First-principles data

antifluorite Mg2Sn (space group Fm-3m) was studied in RPBE, where its lattice constant a equals 6.885 Å. As measured, it has a = 6.765 Å (cubic antifluorite, 300 K, powder X-ray diffraction).
Within r²SCAN+rVV10, Gd2O3 (space group Ia-3) is found to have a net magnetic moment of 0.00 μB per atom.
fluorite-type titanium hydride was studied in MACE-MPA-0 (a learned potential that was trained on PBE), at its own relaxed structure and not DFT's, where its formation energy equals -0.49 eV per atom. Measurements on it find a formation enthalpy of -130.3 kJ/mol (reaction calorimetry with H2 gas at 323 K).
Within r²SCAN0, orthorhombic Rb2CuCl4 (rubidium tetrachlorocuprate) (space group Cmce, #64) is found to have a spin moment of Cu of 0.71 μB.
Within optB86b-vdW, MgAgAs-type PdErSb is found to have a lattice constant a of 6.509 Å. In the lab, it shows a = 6.472 Å (single crystal, single-crystal X-ray diffraction).
α-CsCl (space group Pm-3m) was studied in B3LYP, where its highest phonon at Γ with LO-TO splitting equals 141 cm⁻¹ and its LO phonon at Γ equals 141 cm⁻¹. In experiments on it, the zone-centre LO phonon is 168 cm⁻¹.
tetragonal TbB4 (terbium tetraboride) (space group P4/mbm, #127) was studied in r²SCAN+D3, where its volume equals 10.1 Å³ per atom. In experiments on it, the volume is 10.25 Å³/atom (diffraction).
Within MACE-MPA-0 (a learned potential that was trained on PBE), at its own relaxed structure and not DFT's, cementite-type Pd3Si is found to have a formation energy of -0.61 eV per atom. In experiments on Pd3Si (Pnma), the formation enthalpy is -252.3 kJ/mol.
zero-dimensional perovskite tetracesium lead hexabromide was studied in r²SCAN-L, where its computed least direct gap equals 4.10 eV. When it is measured, the optical gap is 3.9 eV (Pb2+ A-band transition energy).
Within BEEF-vdW, diopside (CaMgSi2O6) (space group C2/c) is found to have a bulk modulus of 100 GPa. In the lab, it shows a bulk modulus of 116.4 GPa (ultrasonic interferometry).
Within r²SCAN+D4, with HSE06's ε∞, T′-neodymium cuprate (space group I4/mmm, #139) is found to have a static dielectric constant of 16.0. In the lab, it shows a static permittivity of 19.3 (single crystal, in the basal plane, 300 K, infrared reflectance).
Within rev-vdW-DF2, trigonal MgBr2 (magnesium bromide) (space group P-3m1, #164) is found to have a volume of 26.7 Å³ per atom.